Sn2CuO3 (space group P4/nmm)
functional: DFT (LDA)
mean atomic volume: 15.8 Å^3/atom

cerium monoxide (CeO) (space group R3m)
functional: DFT-PBEsol
remark: not the ground state
unit-cell parameter a: 3.815 angstrom
lattice parameter c: 18.72 angstrom
mass per unit volume: 6.590 g/cc
mean NN distance: 2.304 angstrom
distance from cerium to the closest atom in its first coordination shell: 2.251 angstrom
longest Ce–neighbour distance in the first coordination sphere: 2.535 angstrom
expt.: CeO (Fm-3m): density = 7.9 g/cm³

Mg2HfTiO6 (space group Fm-3m)
functional: DFT (LDA)
electron effective mass: 0.28 m_0

BiSbSe3, freestanding sheet
functional: DFT-PBE
ionization energy: 5.64 eV

SrCaTiSnO6 (space group P4mm)
functional: DFT-PBEsol
ΔEf: -2.74 eV atom⁻¹

GeSi7 (space group Cmm2), under 4.5 GPa
functional: DFT-PBE
minimum optical phonon frequency ω_min at the Γ point (imaginary modes negative): 97.40 cm^-1

WSSe (space group P-6m2), -2.4% biaxial strain in the (0001) plane
functional: PET-MAD-S 1.6+D3(BJ) (machine-learned potential)
remark: without LO-TO splitting
highest-frequency Γ mode without LO–TO splitting: 426 cm^-1
expt.: WSSe (Janus 2H-type monolayer, P3m1): highest zone-centre phonon = 423 cm⁻¹ (monolayer, 10 K, Raman)

germanium ditelluride (GeTe2), freestanding sheet
functional: PBE+SOC
remark: doubtful
density of states within about 0.2 eV of the Fermi energy: 0.362 states/eV per atom